compound & symmetry & theory & remark & result & experiment \\
\hline
Ca6SnN2Se & P4/mmm, tetragonal & HSE06 hybrid DFT & - & computed least direct gap 0.71 eV; density 3.43 g/cm³ & - \\
HoCuGeCl6 & R3, rhombohedral & HSE06 hybrid DFT & 4f levels left out & computed least direct gap 3.91 eV & - \\
Li5SbO5 & C2/m, monoclinic & HSE06 hybrid DFT & - & computed least direct gap 5.49 eV & - \\
double perovskite Cs2AgAsBr6 & - & HSE06 hybrid DFT & - & computed least direct gap 2.63 eV & - \\
BaPdS2 & Cmcm, orthorhombic & HSE06 hybrid DFT & - & computed least direct gap 1.20 eV & - \\
ThTe2I2 & P-1, triclinic & HSE06 hybrid DFT & - & computed least direct gap 1.95 eV & - \\
AlSeCl & Pnma & HSE06 hybrid DFT & - & computed least direct gap 4.74 eV & - \\
Tl2Mn2ThSe5 & C2/m, monoclinic & HSE06 hybrid DFT & - & computed least direct gap 2.18 eV & - \\
KBiO2 & C2/c & HSE06 hybrid DFT & - & computed least direct gap 2.61 eV & - \\
Na2Ag2Br3Cl & P4/mmm, tetragonal & HSE06 hybrid DFT & - & computed least direct gap 4.06 eV & - \\
CdBe3Te4 & I-42m, tetragonal & HSE06 hybrid DFT & - & computed least direct gap 2.75 eV & - \\
NiRhP3S & Pc, monoclinic & HSE06 hybrid DFT & - & computed least direct gap 0.93 eV & - \\
WO2Cl2 & Fmm2 & HSE06 hybrid DFT & - & computed least direct gap 3.56 eV & WO2Cl2 (Cc): band gap 2.8 eV (UV-vis diffuse reflectance) \\
Ba2NH & P-3m1, trigonal & r2SCANh & - & computed least direct gap 2.40 eV; density 5.22 g/cm³ & - \\
Mg2GeO4 & Pnma, orthorhombic & HSE06 hybrid DFT & - & computed least direct gap 5.50 eV; density 4.03 g/cm³; energy above competing phases 11 meV/atom & density 4.04 g/cm³ (olivine); Mg2GeO4 (spinel, Fd-3m): optical gap 5.1 eV (film, spectroscopic ellipsometry) \\
Hg2PO3F & Cm & HSE06 hybrid DFT & - & computed least direct gap 3.74 eV & - \\
wurtzstannite Cu2ZnSnS4 & - & HSE06 hybrid DFT & - & computed least direct gap 1.25 eV & - \\
Th2COCl2 & P-4m2 & HSE06 hybrid DFT & - & computed least direct gap 2.83 eV & - \\
KNO2 & Cm, monoclinic & HSE06 hybrid DFT & - & computed least direct gap 4.57 eV & - \\
Rb3TbF6 & P21/c, monoclinic & HSE06 hybrid DFT & 4f levels left out & computed least direct gap 8.45 eV & - \\
Sr2H2(BH4)Br & R3m, rhombohedral & HSE06 hybrid DFT & - & computed least direct gap 5.05 eV & - \\
HfNF & Pbcm, orthorhombic & HSE06 hybrid DFT & - & computed least direct gap 3.47 eV; density 9.28 g/cm³; energy above competing phases -52 meV/atom & - \\
H2B2P2O7 & P21212 & HSE06 hybrid DFT & - & computed least direct gap 8.42 eV & - \\
Kurrol's salt KPO3 & - & HSE06 hybrid DFT & - & computed least direct gap 7.02 eV & - \\